Calculations on InGaAl2N4 (C2/m) with PBEsol on HSE06 bands+SOC yield an orientation-averaged electron mobility at room temperature of 302.8 cm2/V·s.
With PBEsol on HSE06 bands+SOC, we obtain for the indium aluminum nitride InAl₂N₃ (Imm2) an orientation-averaged electron mobility at room temperature of 657.7 cm2/V·s, a 300 K electron mobility averaged within the strain plane of 663.5 cm2/V·s, an out-of-plane electron mobility at room temperature under in-plane strain of 646.0 cm2/V·s, a directionally averaged hole mobility at room temperature of 23.66 cm2/V·s, a μ_p (∥ strained plane, avg., 300 K) of 32.88 cm2/V·s and an out-of-plane hole mobility at room temperature (normal to the strain plane) of 5.202 cm2/V·s.
With PBEsol on HSE06 bands+SOC, we obtain for MgGeN2 (R-3m) an orientation-averaged electron mobility at room temperature of 414.4 cm2/V·s, a 300 K electron mobility parallel to the basal plane of 461.3 cm2/V·s, a c-axis component of the electron mobility tensor at room temperature of 320.5 cm2/V·s, a 300 K electron mobility averaged within the strain plane of 390.9 cm2/V·s, an out-of-plane electron mobility at room temperature under in-plane strain of 461.3 cm2/V·s and a directionally averaged hole mobility at room temperature of 73.32 cm2/V·s.
Calculations on GeSiC₂ (P-6m2) (under uniaxial strain of -1% in the [11-20] direction) with PBEsol on HSE06 bands+SOC yield an orientation-averaged electron mobility at room temperature of 160.5 cm2/V·s, a longitudinal electron mobility (parallel to stress, 300 K) of 221.9 cm2/V·s, a μ_n (⊥ stress, avg., 300 K) of 129.8 cm2/V·s, a directionally averaged hole mobility at room temperature of 62.67 cm2/V·s, a hole mobility along the stress direction at room temperature of 87.79 cm2/V·s and a μ_p (⊥ stress, avg., 300 K) of 50.11 cm2/V·s.
With PBEsol on HSE06 bands+SOC, we obtain for ZrTiS4 (P-3m1) an orientation-averaged electron mobility at room temperature of 28.02 cm2/V·s, a 300 K electron mobility parallel to the basal plane of 35.72 cm2/V·s, a c-axis component of the electron mobility tensor at room temperature of 12.62 cm2/V·s, a 300 K electron mobility averaged within the strain plane of 35.72 cm2/V·s, an out-of-plane electron mobility at room temperature under in-plane strain of 12.62 cm2/V·s and a directionally averaged hole mobility at room temperature of 41.57 cm2/V·s.
Calculations on defect chalcopyrite Ga₂HgS₄ with PBEsol on HSE06 bands+SOC yield an orientation-averaged electron mobility at room temperature of 214.4 cm2/V·s, a 300 K electron mobility parallel to the basal plane of 228.8 cm2/V·s, a c-axis component of the electron mobility tensor at room temperature of 185.7 cm2/V·s, a directionally averaged hole mobility at room temperature of 10.98 cm2/V·s, a basal-plane hole mobility at room temperature of 11.01 cm2/V·s and a c-axis hole mobility at room temperature of 10.93 cm2/V·s.
Calculations on ScIn2AlN4 (R3m) (-1% biaxial strain in the (0001) plane) with PBEsol on HSE06 bands+SOC yield an orientation-averaged electron mobility at room temperature of 302.1 cm2/V·s, a 300 K electron mobility averaged within the strain plane of 301.6 cm2/V·s, an out-of-plane electron mobility at room temperature under in-plane strain of 303.0 cm2/V·s, a directionally averaged hole mobility at room temperature of 43.17 cm2/V·s, a μ_p (∥ strained plane, avg., 300 K) of 51.81 cm2/V·s and an out-of-plane hole mobility at room temperature (normal to the strain plane) of 25.89 cm2/V·s.
Calculations on Cd₂SeTe (R3m) (under uniaxial strain of -1% in the [0001] direction) with PBEsol on HSE06 bands+SOC yield an orientation-averaged electron mobility at room temperature of 895.5 cm2/V·s, a longitudinal electron mobility (parallel to stress, 300 K) of 917.2 cm2/V·s, a μ_n (⊥ stress, avg., 300 K) of 884.7 cm2/V·s, a directionally averaged hole mobility at room temperature of 114.2 cm2/V·s, a hole mobility along the stress direction at room temperature of 29.51 cm2/V·s and a μ_p (⊥ stress, avg., 300 K) of 156.5 cm2/V·s.
With PBEsol on HSE06 bands+SOC, we obtain for half-Heusler ZnLiAs (under uniaxial strain of -2% in the [110] direction) an orientation-averaged electron mobility at room temperature of 276.6 cm2/V·s, a longitudinal electron mobility (parallel to stress, 300 K) of 253.7 cm2/V·s, a μ_n (⊥ stress, avg., 300 K) of 288.1 cm2/V·s, a directionally averaged hole mobility at room temperature of 288.4 cm2/V·s, a hole mobility along the stress direction at room temperature of 518.3 cm2/V·s and a μ_p (⊥ stress, avg., 300 K) of 173.4 cm2/V·s. When ZnLiAs (F-43m) is measured, the hole mobility is 30 cm²/(V s) (1e+17 carriers per cm³, 295 K, Hall mobility, Hall effect). When unstrained ZnLiAs (F-43m) is measured, the electron mobility is 4.8 cm²/(V s).
Calculations on the cadmium zinc telluride CdZnTe₂ (R3m) (strained +4.5% in shear between [1-100] and [0001]) with PBEsol on HSE06 bands+SOC yield an orientation-averaged electron mobility at room temperature of 1042 cm2/V·s and a directionally averaged hole mobility at room temperature of 146.1 cm2/V·s.
Calculations on ZnSiN₂ (P3m1) (under uniaxial strain of +0.75% in the [11-20] direction) with PBEsol on HSE06 bands+SOC yield an orientation-averaged electron mobility at room temperature of 492.7 cm2/V·s, a longitudinal electron mobility (parallel to stress, 300 K) of 550.2 cm2/V·s, a μ_n (⊥ stress, avg., 300 K) of 463.9 cm2/V·s, a directionally averaged hole mobility at room temperature of 36.45 cm2/V·s, a hole mobility along the stress direction at room temperature of 32.81 cm2/V·s and a μ_p (⊥ stress, avg., 300 K) of 38.27 cm2/V·s.
With PBEsol on HSE06 bands+SOC, we obtain for the magnesium tin telluride MgSnTe₂ (P3m1) an orientation-averaged electron mobility at room temperature of 66.00 cm2/V·s, a 300 K electron mobility parallel to the basal plane of 95.58 cm2/V·s, a c-axis component of the electron mobility tensor at room temperature of 6.853 cm2/V·s, a directionally averaged hole mobility at room temperature of 48.25 cm2/V·s, a basal-plane hole mobility at room temperature of 48.85 cm2/V·s and a c-axis hole mobility at room temperature of 47.05 cm2/V·s.
Calculations on the scandium indium yttrium nitride Sc₂InYN₄ (Cmmm) with PBEsol on HSE06 bands+SOC yield an orientation-averaged electron mobility at room temperature of 222.7 cm2/V·s.
Calculations on B3PAsSb (P3m1) (+1.6% uniaxial strain along [0001]) with PBEsol on HSE06 bands+SOC yield an orientation-averaged electron mobility at room temperature of 760.6 cm2/V·s, a longitudinal electron mobility (parallel to stress, 300 K) of 854.8 cm2/V·s, a μ_n (⊥ stress, avg., 300 K) of 713.5 cm2/V·s, a directionally averaged hole mobility at room temperature of 2055 cm2/V·s, a hole mobility along the stress direction at room temperature of 645.9 cm2/V·s and a μ_p (⊥ stress, avg., 300 K) of 2760 cm2/V·s.
With PBEsol on HSE06 bands+SOC, we obtain for Ca₂SSe (R-3m) an orientation-averaged electron mobility at room temperature of 71.16 cm2/V·s, a 300 K electron mobility parallel to the basal plane of 71.04 cm2/V·s, a c-axis component of the electron mobility tensor at room temperature of 71.39 cm2/V·s, a directionally averaged hole mobility at room temperature of 37.62 cm2/V·s, a basal-plane hole mobility at room temperature of 43.87 cm2/V·s and a c-axis hole mobility at room temperature of 25.11 cm2/V·s.
Calculations on 4H-SnS₂ (external pressure of 3 GPa) with PBEsol on HSE06 bands+SOC yield an orientation-averaged electron mobility at room temperature of 144.2 cm2/V·s, a 300 K electron mobility parallel to the basal plane of 140.5 cm2/V·s, a c-axis component of the electron mobility tensor at room temperature of 151.7 cm2/V·s, a directionally averaged hole mobility at room temperature of 20.72 cm2/V·s, a basal-plane hole mobility at room temperature of 5.110 cm2/V·s and a c-axis hole mobility at room temperature of 51.95 cm2/V·s. As measured, SnS2 (P-3m1) at ambient pressure has an electron mobility of 51.5 cm²/(V s) (295 K, Hall mobility, highest value in a review's table) and an electron mobility of 50 cm²/(V s) (single crystal).